SevenNet-0+D3(BJ) (machine-learned potential) run on LiAsO2 (P3m1) (remark: without LO-TO splitting) finished: top optical phonon = 688 cm-1
DFT-r2SCAN run on ordered Ge0.5Si0.5O2 (Cmmm, orthorhombic) finished: volume = 8.6 Å³/atom
DFT-PBE run on AlLuO3 (C2/m, monoclinic) finished: density = 6.288 g/cm³, mean distance to the nearest neighbour = 1.915 Å, lattice constant a = 15.64 Å, lattice constant b = 3.225 Å, lattice constant c = 5.522 Å, β of the conventional cell = 108.6 °; vs experiment: AlLuO3 (perovskite, Pnma): density = 8.34 g/cm³ (single crystal)
DFT-PBEsol run on ordered PbZr0.5Ti0.5O3 (P4mm, tetragonal), +1.6% uniaxial strain along [100] finished: lattice constant c = 4.224 Å, density = 7.933 g/cm³, mean distance to the nearest neighbour = 2.044 Å, shortest distance from Ti to its first shell of neighbours = 1.759 Å, longest distance from Ti to its first shell of neighbours = 1.973 Å, mean transverse strain = -0.572 %
PET-OMAD-S (machine-learned potential) run on Pb2Ge2C (Cm) finished: volume = 23.1 Å³/atom
DFT (LDA) run on Ir (Fd-3m, cubic) finished: volume = 15.0 Å³/atom; vs experiment: Ir (Fm-3m): volume = 14.15 Å³/atom (diffraction)
SevenNet-0 (machine-learned potential) run on rhombohedral LiNbO3 (R3c, rhombohedral), +0.8% uniaxial strain along [11-20] finished: lowest optical phonon at the zone centre (negative if imaginary) = 132.7 cm⁻¹
MACE-MPA-0 (machine-learned potential) run on InGaPBi (P3m1) finished: energy of formation = -0.01 eV/atom
rev-vdW-DF2 run on Pb4SiC3 (P3m1, trigonal), at 6 GPa finished: lattice constant a = 3.609 Å, lattice constant c = 13.58 Å, density = 9.682 g/cm³, mean distance to the nearest neighbour = 2.242 Å, shortest distance from C to its first shell of neighbours = 1.746 Å, longest distance from C to its first shell of neighbours = 2.574 Å
SCAN run on InCuO (P4_222, tetragonal) finished: density of states within about 0.4 eV of the Fermi level = 0.283 states/eV per atom
DFT-r2SCAN run on LaLuAl2O6 (P-3m1, trigonal), +0.75% biaxial strain in the (11-20) plane finished: hole mass (harmonic mean over directions) = 1.988 m_e, energy relative to the unstrained cell = 0.847 meV/atom, mean in-plane stress, positive in tension = 1.641 GPa
revPBE run on Ru2NS (Pmm2, orthorhombic) finished: density of states within about 0.2 eV of the Fermi level = 0.571 states/eV per atom, mean Fermi velocity = 3.420 10⁵ m/s
PBEsol+D3(BJ) run on wurtzite InN, +3% uniaxial strain along [0001] finished: calculated band gap = 0.00 eV; vs experiment: unstrained InN (wurtzite, P63mc): band gap = 0.69 eV (0 K)
DFT-PBE run on spinel ZnCr2S4, spins ferromagnetic (remark: doubtful: the gap is so narrow that the bands may be crossed or inverted) finished: calculated band gap = 0.13 eV
rev-vdW-DF2 run on Al6Se5S (Cm, monoclinic) finished: hole mass (harmonic mean over directions) = 0.426 m_e
PBE+SOC run on HfSiC2 (P6_3mc, hexagonal) finished: hole mass (harmonic mean over directions) = 0.422 m_e
PW91 run on TiSiO4 (Cmmm, orthorhombic) finished: mean electron mass = 0.84 m_e
DFT-PBEsol run on Fe7PtPd6 (P4/mmm, tetragonal) finished: lattice constant a = 2.672 Å, lattice constant c = 25.93 Å, density = 10.98 g/cm³, mean distance to the nearest neighbour = 2.645 Å, shortest distance from Pt to its first shell of neighbours = 2.653 Å, longest distance from Pt to its first shell of neighbours = 2.672 Å
DFT-PBEsol run on ordered Zr0.25Ti0.75Si2 (C222, orthorhombic) finished: longest distance from Si to its first shell of neighbours = 3.293 Å
DFT-PBE run on Cs4SnS4 (P-43m) finished: mean electron mass = 0.50 m_e
DFT-PBEsol run on HfVN2 (P4/mmm, tetragonal), spins alternating (110) planes finished: net moment = 0.00 μB/atom
r2SCAN+D3(BJ) run on MgCdZnS3 (P3m1, trigonal), -1.2% biaxial strain in the (0001) plane finished: mean electron mass = 0.21 m_e
DFT-PBEsol run on ordered Sc0.5Ga0.5BN2 (Amm2, orthorhombic), -0.5% uniaxial strain along [010] finished: volume = 8.9 Å³/atom
PET-OMAD-S (machine-learned potential) run on InYAl2N4 (P-42m, tetragonal), +0.5% biaxial strain in the (110) plane finished: volume = 13.4 Å³/atom